DFT results

| Crystal | Space group | System | Functional | Atomic volume [Å³ per atom] | measured |
|---|---|---|---|---|---|
| ZrSi3C2Ge2 | R3m | under 16 GPa | PET-OMat-S (machine-learned potential) | 13.7 | - |
| MgSnAs2 | R3m | -3% uniaxial strain along [0001] | MACE-MPA-0 (machine-learned potential) | 28.2 | - |
| Al2PAs | Pmn21 | - | LDA | 21.2 | - |
| monoclinic hafnium oxide | P21/c | - | MACE-MPA-0 (machine-learned potential) | 11.8 | volume = 11.53 Å³/atom (diffraction) |
| Ge2SbGaTe5 | P3m1 | (0001) biaxial strain, ε = -0.5% | rev-vdW-DF2 | 28.3 | - |
| NbSiC2 | P-4m2 | - | PET-OMat-S (machine-learned potential) | 12.5 | - |
| Cd2TeS | P4/mmm | - | rev-vdW-DF2 | 24.9 | - |
| 3C-silicon carbide | - | under 10 GPa | non-SCC DFTB (tight binding) | 10.1 | SiC (F-43m) at ambient pressure: volume = 10.35 Å³/atom (diffraction) |